Calculated properties

At the DFT-PBEsol level, GeSb2Se4 (I-4m2) (at 0.5 GPa) shows a volume of 25.2 Å³/atom.
At the DFT-PBEsol level, MoWNb (Fmm2, #42) shows a longest distance from Nb to its first shell of neighbours of 2.787 Å.
According to HSE06@PBE, Ta2O5 (Pmmn) has a calculated smallest direct gap of 4.703 eV. As measured, Ta2O5 (Amm2) has a band gap of 4.0 eV (powder, diffuse reflectance).
According to HSE03, La2RuMnO6 (Fm-3m) has a net magnetic moment of 0.33 μB/atom.
At the DFT-PBE level, PdCo3Fe4 (P4/mmm, #123) shows a density of 8.657 g/cm³, a mean distance to the nearest neighbour of 2.468 Å, a lattice constant a of 5.800 Å, a lattice constant c of 2.889 Å and a mean distance from the Pd site to its 8 nearest neighbours of 2.591 Å.
At the DFT-PBEsol level, tetragonal SrTiO3 (I4/mcm) (+3% uniaxial strain along [001], other dimensions held) shows a mean distance to the nearest neighbour of 2.106 Å, a shortest distance from O to its first shell of neighbours of 1.955 Å and a longest distance from O to its first shell of neighbours of 2.013 Å.
At the DFT-PBE level, Ag2FCl (P4/mmm, #123) (at the lattice parameters of Na2FCl) (remark: doubtful: the gap is so narrow that the bands may be crossed or inverted) shows a calculated smallest direct gap of 2.109 eV.
At the DFT (LDA) level, ZnPtSr (Ima2, #46) (remark: doubtful: it includes the strain energy of another functional's geometry) shows a formation energy of -0.50 eV/atom.
According to DFT-r2SCAN, simple cubic BiBaO3 has a density of 7.821 g/cm³, a mean distance to the nearest neighbour of 2.368 Å, a lattice constant a of 4.375 Å and a shortest distance from Bi to another atom of 2.187 Å. Measurements on BiBaO3 (orthorhombic) find a density of 7.88 g/cm³.
According to PBE+U, Cu16Gd6Ge7 (Fm-3m, #225) has a largest spin moment on one atom of 6.950 μB.
At the DFT (LDA) level, ordered Mg0.5Zn0.5Se (P3m1, #156) (P3m1-type order, 38% pairs of dissimilar atoms) shows a lattice constant a of 4.039 Å, a lattice constant c of 26.63 Å, a density of 4.373 g/cm³ and a mean distance to the nearest neighbour of 2.453 Å.
At the HSE06@PBE level, SiO2 (P6222) shows a calculated smallest direct gap of 7.645 eV. As measured, SiO2 (P42/mnm) has an optical gap of 8.75 eV (single crystal, 290 K, optical absorption threshold).
At the SCAN level, ordered Hf0.625Zr0.375Si (C2, #5) (remark: doubtful: it includes the strain energy of another functional's geometry) shows a formation energy of -0.86 eV/atom.
According to MACE-MPA-0 (machine-learned potential), ordered Sn0.2Si0.8C (P3m1, #156) has a formation energy of 0.01 eV/atom.
At the DFT-PBE level, InSc6YN8 (Pmm2, #25) shows a lattice constant a of 3.249 Å, a lattice constant b of 4.608 Å, a lattice constant c of 12.98 Å, a density of 5.004 g/cm³ and a mean distance to the nearest neighbour of 2.256 Å.
According to r2SCAN+D3(BJ)-ATM, cubic double perovskite WCdSr2O6 (remark: doubtful: it includes the strain energy of another functional's geometry) has a formation energy of -2.60 eV/atom.
At the PW91 level, Cr4BiLiO8 (I-4m2, #119) (uniaxial strain ε = +3.6% along [100]) shows a calculated band gap of 1.01 eV.
At the DFT-PBEsol level, Ta3CP2 (R32) shows a volume of 14.2 Å³/atom.
At the DFT-PBEsol level, ordered Hf0.5Zr0.5Si0.5Ge0.5 (Pm, #6) shows a formation energy of -0.87 eV/atom.
According to PET-OMat-S (machine-learned potential), AlAuIn4As5P (Cm, #8) has a formation energy of -0.16 eV/atom.
According to DFT-PBE, TaLaPb2O6 (R-3, #148) (at the lattice parameters of Ba2LaTaO6) has a mean distance to the nearest neighbour of 2.193 Å and a mean distance from the Pb site to its 3 nearest neighbours of 2.618 Å.
According to PET-OMat-S (machine-learned potential), CoTi3Si4 (Pm, #6) has a lowest optical phonon at the zone centre (negative if imaginary) of 117.1 cm⁻¹.
According to DFT-PBEsol, Mn2Ti Laves phase (-2% biaxial strain parallel to (0001)) has a density of states within about 0.4 eV of the Fermi level of 1.272 states/eV per atom.
According to r2SCAN+rVV10, ordered Mg0.25Zn0.75O (Pmm2, #25) (under 10 GPa pressure) has a calculated smallest direct gap of 1.779 eV. In the lab, Mg0.25Zn0.75O (alloy, P63mc) shows a band gap of 3.83 eV (film, optical absorption).
At the MACE-MPA-0+D3(BJ) (machine-learned potential) level, α-NaFeO2-type BiKS2 shows a bulk modulus of 40 GPa.
According to MACE-MPA-0+D3(BJ) (machine-learned potential), Ca2K3SbO6 (Fddd, #70) (uniaxial strain ε = -3.6% along [010]) has an energy relative to the unstrained cell of 8.541 meV/atom and a uniaxial stress, positive in tension of -5.344 GPa.
According to PET-OMAD-S (machine-learned potential), Ti2WHfSi4 (Pm, #6) has a formation energy of -0.68 eV/atom.
According to DFT-PBEsol, ordered Al0.5In0.5GaS3 (R3, #146) (shear strain of +1.8% between the [0001] and [1-100] directions) has a mean electron effective mass of 0.11 m_e.
At the DFT-PBE level, TiZnLi2H8 (P-1, #2) (under 5 GPa pressure) shows a calculated band gap of 0.36 eV.
At the DFT-PBEsol level, Zn2HgSe3 (Immm, #71) (under 2.5 GPa pressure) shows a lattice constant a of 3.770 Å, a lattice constant b of 5.353 Å, a lattice constant c of 11.49 Å, a density of 8.138 g/cm³, a mean distance to the nearest neighbour of 2.603 Å and a shortest distance from Se to its first shell of neighbours of 2.567 Å.
According to PET-OMat-S (machine-learned potential), ordered RuGe0.25Si0.75 (Pm, #6) has a bulk modulus of 207 GPa.
At the DFT-r2SCAN level, orthorhombic PdGe shows a density of states within about 0.2 eV of the Fermi level of 0.231 states/eV per atom.